When NbReSi (space group P-62m) is calculated with r2SCAN, the average volume per atom is 14.8 Å³/atom. When Hf3C2Te2 (space group R-3m) is calculated with r2SCAN+D4, the shear modulus is 35 GPa and the Young's modulus of elasticity is 89 GPa. When AlLaSrGeN₄ (space group I-4) is calculated with PBEsol ΔSCF, scaled to measurement, the estimated E_abs (Ce³⁺, lowest 4f→5d) is 2.84 eV. We ran HSE06 on KH₂S₃ (space group P-1) and found that its calculated direct gap Eg^dir is 3.24 eV. When indium titanium vanadium nitride (In₂Ti₄V₂N₅) (space group P-3m1) is calculated with r2SCAN, the bulk elastic modulus is 190 GPa. When lead zirconium oxide (Pb₂ZrO₆) (space group P4₂/mnm) is calculated with r2SCAN, the bulk elastic modulus is 167 GPa. When silver(I) oxalate (AgCO₂) (space group P2₁/c) is calculated with r2SCAN+rVV10, the average volume per atom is 11.6 Å³/atom. Experimentally, it has a volume of 12.44 Å³/atom (300 K, diffraction). When uranium nickel phosphide (UNi₂P₂) (space group I4/mmm) is calculated with r2SCAN, the maximum local magnetic moment is 2.16 Bohr magnetons, the saturation magnetic polarisation Js is 0.00 T, the magnitude of the spin polarization at the Fermi level is 0.00 % and the FM stabilisation energy against the most favourable competing order is -39 meV per magnetic atom. We ran PBE0 on LiBa₇Ca₈O₃₂ (space group P1) (remark: the magnetic order is undecided) and found that its maximum local magnetic moment is 0.30 Bohr magnetons and its saturation magnetic polarisation Js is 0.02 T. We ran r2SCAN on Y3ZrTiSn3 (space group P-6c2) and found that its average volume per atom is 25.3 Å³/atom. When a (10-12) slab of tantalum hemicarbide (Ta₂C) (space group P3m1) is calculated with r2SCAN, the surface energy γ is 2.94 J m⁻². We ran HSEsol on zirconium tantalum oxide (ZrTa₂O₇) (space group Cm) and found that its magnetization M is 0.00 Bohr magnetons per atom. When Al3Si2AsS2 (space group P3m1) is calculated with HSE06, the calculated bandgap energy is 1.27 eV. We ran r2SCAN+U+rVV10 on Co₁₆MoO₃₇Te₇ (space group P1) and found that its magnetization M is 0.00 Bohr magnetons per atom. We ran r2SCAN on promethium aluminum oxide (PmAlO₃) (space group Pnma) and found that its average volume per atom is 10.5 Å³/atom. When Bi23MoAs8Te24 (space group P1) is calculated with r2SCAN+rVV10 (remark: the magnetic order is undecided), the maximum local magnetic moment is 2.01 Bohr magnetons, the saturation magnetic polarisation Js is 0.02 T, the magnitude of the spin polarization at the Fermi level is 48 % and the FM stabilisation energy against the most favourable competing order is 2 meV per magnetic atom.